Computed values

CoHf3Se6 in R-3 / r²SCAN / computed Eg^SOC: 0.00 eV
SnNbNi2 in P6_3/mmc / r²SCAN / computed Eg^SOC: 0.00 eV [experiment: SnNbNi2 (Fm-3m): band gap = 0 eV (a metal, no gap)]
YScCmSbO7 in Imma / r²SCAN / computed Eg^SOC: 2.58 eV
TaSiSe in P4/nmm / HSE / computed Eg^SOC: 0.00 eV